Calculated properties

Within DFT (PBEsol), GdHg3 (space group P6_3/mmc, hexagonal) is found to have a cell volume per atom of 23.0 Å³ per atom.
O6SrTeZr (space group P312, trigonal) was studied in an optimally tuned hybrid (PBE-based, with a spin-orbit correction), where its computed Eg^dir − Eg (optimally tuned hybrid) equals 0.07 eV.
Mn3Ti3V2 (space group Immm, orthorhombic) was studied in DFT (r2SCAN), where its total magnetic moment per atom equals 0.00 Bohr magnetons per atom.
MnCoB3 (space group Cmcm) was studied in DFT (r2SCAN), where its cell volume per atom equals 7.7 Å³ per atom.
Within DFT (r2SCAN), Ba5O14V5 (space group P-3m1, trigonal) is found to have an incompressibility of 102 GPa.
Mg2ZnO3 (space group Imm2) was studied in r²SCAN+rVV10, where its rigidity modulus equals 46 GPa and its Young's modulus E equals 124 GPa.
Measurements on Sr2CuTeO6 (I4/m) find a volume of 12.49 Å³/atom (diffraction). Sr2CuTeO6 (space group I4/m) was studied in DFT (r2SCAN), where its cell volume per atom equals 12.6 Å³ per atom.
Within PBEsol+DMFT at 600 K with a fixed double counting, paramagnetic, AlLu2Ni2 (space group Immm, orthorhombic) is found to have a computed paramagnetic-phase band gap from dynamical mean-field theory of 0.0 eV, a mass renormalisation factor within DMFT of 1.12, a γ per formula unit (DMFT) of 7.7 mJ/(mol K²), a largest DMFT instantaneous on-site magnetic moment (z component) of 1.00 μ_B and a largest long-lived local moment along one axis in paramagnetic DMFT of 0.10 μ_B.